DFT results

compound, symmetry, system, expt., functional, result
Ti2AlO5, Cmcm, -, -, r²SCAN, volume 10.8 Å³/atom
AlFeNa2O4, C2221, -, -, r²SCAN+U, energy of formation -2.31 eV/atom
Te, R-3m, -, -, r²SCAN+rVV10, net moment 0.00 μB/atom
Si2O3Cl2, I213, -, -, "HSE06 with spin-orbit coupling where it matters, at 300 K", density-of-states mass of the electrons in HSE06 0.52 mₑ
Ba23HgSb8B8O24 (0001) surface, P3m1, -, -, r²SCAN, surface energy 0.45 J/m2
AlPa2TaN6, P21/c, (010) surface, -, r²SCAN, ionization energy 5.07 eV
Ag47TlS24 (101) surface, Pm, -, -, r²SCAN, surface energy 0.26 J/m2
IrMgAc3, Cmcm, -, -, GGA-PBEsol, density 8.31 g/cm³; energy above competing phases 56 meV/atom; states at Fermi level 0.85 per eV per atom
CdCa16Ba7Br48, Cm, -, -, r²SCAN0, energy of formation -2.39 eV/atom
TiHf8ScN12, P2/m, -, -, r²SCAN, density 10.33 g/cm³; energy above competing phases 19 meV/atom; cohesive energy 7.24 eV/atom; states at Fermi level 0.18 per eV per atom
Ni3Fe, I4/mmm, -, -, r²SCAN, mean surface energy of the equilibrium shape 2.34 J/m²; flatness of the equilibrium shape 1.01; elongation of the equilibrium shape 1; sphericity of the equilibrium shape 0.94; formation energy of a 5 nm particle 0.105 eV per atom
B2 InRh, -, -, -, r²SCAN+rVV10, net moment 0.00 μB/atom
NiTeO3, P63, -, -, r²SCAN+U, shear modulus 34 GPa; Young's modulus 85 GPa
Sn3O2I2, Pnma, -, -, r²SCAN+rVV10, bulk modulus 23 GPa
PdS2, C2/c, -, PdS2 (Pbca): volume = 18.99 Å³/atom (diffraction), r²SCAN+rVV10, volume 17.9 Å³/atom
Sn4Zr5, P63/mcm, -, -, DFT-LDA, density 8.14 g/cm³; energy above competing phases -45 meV/atom; states at Fermi level 0.49 per eV per atom
Ti7Al16PdO40, Pmm2, -, -, HSE, energy of formation -3.00 eV/atom
Ga2Ni3La5Si3BrF, R3m, -, -, r²SCAN+rVV10, energy of formation -1.21 eV/atom
Ta3KS6 (0001) surface, P-62m, -, -, r²SCAN, surface energy 0.26 J/m2
Bi2Pd3S2, I213, -, -, r²SCAN, density 9.02 g/cm³; energy above competing phases -2 meV/atom; cohesive energy 3.64 eV/atom; states at Fermi level 0.22 per eV per atom
AgSr2AsTe, P63/mmc, -, -, r²SCAN+rVV10, shear modulus 30 GPa; Young's modulus 75 GPa
AlAg2Zr3 (103) surface, P4/mmm, -, -, r²SCAN, work function 4.02 eV
Cu2Si2O5, P2/c, -, -, HSE, net moment 0.00 μB/atom
Ni2TaSbTe2 (10-1) surface, P21/m, no spin, -, r²SCAN+rVV10, work function 4.68 eV
La4Ba3O9 (10-17) surface, R3, -, -, r²SCAN, surface energy 0.75 J/m2
BiPb2Te4, R-3m, -, -, r²SCAN+rVV10, net moment 0.00 μB/atom
Sn2GeO6, P42/mnm, "gap: HSE06, wavelength: 589, thickness: 500", -, "an independent-particle absorption spectrum (r²SCAN, shifted to HSE06's gap)", computed height of the onset of absorption above the band gap 0.76 eV; refractive index at 589 nm 1.97; birefringence at 589 nm 0.072
CuBe2GaSe4, I-42m, (110) surface, -, r²SCAN, surface energy 0.48 J/m2
MgCu5Ba6Li5Ge4Si2S24, P2, -, -, r²SCAN, density 3.60 g/cm³; energy above competing phases 41 meV/atom; cohesive energy 4.18 eV/atom
Sb2SiO5, Cmc21, -, -, r²SCAN+rVV10, hole self-trapping energy 0.43 eV; depth of the self-trapped hole's level 1.50 eV
Ga5Ce3O12, Ia-3d, -, -, r²SCAN, density 6.40 g/cm³; energy above competing phases 3 meV/atom; cohesive energy 5.74 eV/atom; states at Fermi level 0.00 per eV per atom
Mo2Cu3AgTe8, C2, neutral vacancy on the copper sublattice (V_{Cu}), -, r²SCAN, change of the net moment by a vacancy 0.00 μB